Computed values

WVZr (space group P4/nmm, #129) | vdW-DF2 | mean atomic volume 18.4 Å3/atom
TiAuZn4 (space group P6/mmm) | PBEsol | mean atomic volume 14.7 Å3/atom
MgTlAsCl6 (space group P312) | PBEsol | mean atomic volume 28.0 Å3/atom
SnPb<sub>3</sub>S<sub>2</sub>Se<sub>2</sub> (space group Cmmm, #65) | r²SCAN | mean atomic volume 27.6 Å3/atom
cubic strontium titanium oxide (space group Pm-3m, #221) | HSE06 | mean atomic volume 11.8 Å3/atom [lab value: volume = 11.91 Å³/atom (diffraction)]
TiPtNiZn (space group I-4m2), -1.5% uniaxial strain along [100] | PBEsol | mean atomic volume 13.3 Å3/atom
TaVGe (space group Fmmm) | r2SCAN+SOC | mean atomic volume 15.6 Å3/atom
Al<sub>2</sub>GaP<sub>3</sub> (space group Cmc2<sub>1</sub>, #36) | PET-MAD-S 1.6 (machine-learned potential) | mean atomic volume 20.5 Å3/atom
HfPb2SiO8 (space group I-4m2) | r²SCAN | mean atomic volume 12.9 Å3/atom
Ga<sub>2</sub>IrRuLa (space group I-4m2, #119) | PBEsol | mean atomic volume 18.4 Å3/atom
BiSc<sub>2</sub>AgSe<sub>2</sub> (space group I-4m2, #119) | MS0 | mean atomic volume 30.7 Å3/atom
ordered Cd<sub>0.5</sub>Mg<sub>0.5</sub>S (space group Pmn2<sub>1</sub>, #31), uniaxially strained by -1.2% along [001] | CHGNet 0.3.0+D3(BJ) (machine-learned potential) | mean atomic volume 23.7 Å3/atom
Zn<sub>3</sub>Cu<sub>2</sub>Nb (space group P4/mmm, #123) | HSE12s | mean atomic volume 14.1 Å3/atom
NiMgO<sub>2</sub> (space group P4/mmm, #123) | r2SCAN+rVV10 | mean atomic volume 9.1 Å3/atom
ScLiK<sub>2</sub>I<sub>2</sub>Br<sub>4</sub> (space group I4/m, #87), ε<sub>biax</sub> = -1.5% in the (110) plane | PET-OMAD-S (machine-learned potential) | mean atomic volume 30.3 Å3/atom
HgPtTi (space group P4/nmm, #129) | HSE06 | mean atomic volume 17.8 Å3/atom
LaCuNiGe2 (space group I-4m2) | r2SCAN+rVV10 | mean atomic volume 17.5 Å3/atom
InCu<sub>3</sub> (space group Pm-3m, #221) | r2SCAN+rVV10 | mean atomic volume 13.7 Å3/atom
stannous oxide (space group Pca2<sub>1</sub>, #29), under an applied pressure of 2 GPa | rVV10 | mean atomic volume 18.5 Å3/atom [lab value: SnO (P4/nmm) at ambient pressure: volume = 17.48 Å³/atom (diffraction)]
ZnAu<sub>2</sub>SiTe<sub>4</sub> (space group I-4, #82) | TPSSh | mean atomic volume 29.3 Å3/atom
PtScC<sub>2</sub> (space group P4/nmm, #129) | r2SCAN+rVV10 | mean atomic volume 12.3 Å3/atom
CuLaSb (space group P6<sub>3</sub>/mmc, #194) | PET-OMat-S (machine-learned potential) | mean atomic volume 24.8 Å3/atom
NiMoO3 (space group R-3), -1% biaxial strain in the (0001) plane | r²SCAN | mean atomic volume 10.1 Å3/atom
chromium tetraboride (space group Immm, #71), ε<sub>biax</sub> = +1.6% in the (001) plane | HSE06 | mean atomic volume 7.5 Å3/atom [lab value: unstrained CrB4 (Immm): volume = 7.45 Å³/atom (diffraction)]
ZnNiMg (space group Imma, #74) | PET-OMat-S (machine-learned potential) | mean atomic volume 14.6 Å3/atom
Zn<sub>5</sub>CaAs<sub>4</sub> (space group P-3m1, #164) | LDA | mean atomic volume 18.4 Å3/atom
tetragonal thallium indium telluride, under an applied pressure of 3 GPa | PBEsol | mean atomic volume 28.8 Å3/atom [lab value: TlInTe2 (I4/mcm) at ambient pressure: volume = 32.38 Å³/atom (diffraction)]
IrBa (space group R-3m, #166), under an applied pressure of 8 GPa | HSE06 | mean atomic volume 25.3 Å3/atom
La<sub>3</sub>As<sub>2</sub>O (space group Immm, #71) | HSE06 | mean atomic volume 25.2 Å3/atom
gamma-indium(II) selenide, under an applied pressure of 4.5 GPa | PET-OMat-S+D3(BJ) (machine-learned potential) | mean atomic volume 26.2 Å3/atom
Al<sub>2</sub>RuTi (space group F-43m, #216), under an applied pressure of 8 GPa | HSE06 | mean atomic volume 13.6 Å3/atom
RuPtW (space group P4/nmm, #129) | GAM | mean atomic volume 15.0 Å3/atom